First-principles data

r2SCAN run on Mn-Fe-Ni compound MnFeNi2 [P4/mmm] (remark: not the ground state; doubtful) finished: mean magnitude of the group velocity on the Fermi surface = 4.229 10⁵ m/s
B3PW91 run on tetradymite-type Sb2SeTe2 (remark: doubtful: the step to a band edge, which was taken from another method's bands, may not hold here) finished: calculated energy band gap = 0.00 eV; vs measured: band gap 0.34 eV (296 K, optical transmission)
LDA run on alpha-NiS, under biaxial strain of -1.2% in the (0001) plane finished: electronic DOS in a window of about ±0.2 eV centered on the Fermi energy = 0.585 states/eV per atom, mean magnitude of the group velocity on the Fermi surface = 3.644 10⁵ m/s, E(ε) − E(0) = 2.907 meV/atom, average in-plane stress (tensile positive) = -3.154 GPa
r2SCAN run on indium aluminum nitride (In2AlN3) [P63mc] finished: cell volume per atom = 13.8 A^3/atom
rev-vdW-DF2 run on tantalum tungsten telluride (TaWTe4) [P-6m2] finished: theoretical density = 9.256 g cm⁻³, mean distance to the closest neighbouring atom = 2.770 Å, a = 3.605 Å, c lattice constant = 13.95 Å, average nearest-neighbor distance at the 3-coordinate Te site = 2.770 Å
SevenNet-0 (machine-learned potential) run on HgCaOS [P63mc], under biaxial strain of -1.6% in the (0001) plane (remark: without LO-TO splitting) finished: top zone-centre optical mode = 467 cm-1
PBEsol run on Cd5PbS2Se4 [Cm], -0.75% uniaxial strain parallel to [010] (remark: doubtful) finished: mh* (harmonic average over directions) = 1.137 m_0
PET-MAD-S 1.6 (machine-learned potential) run on titanium nitride (TiN), under biaxial strain of -2% in the (110) plane finished: E(ε) − E(0) = 12.05 meV/atom, average in-plane stress (tensile positive) = -10.42 GPa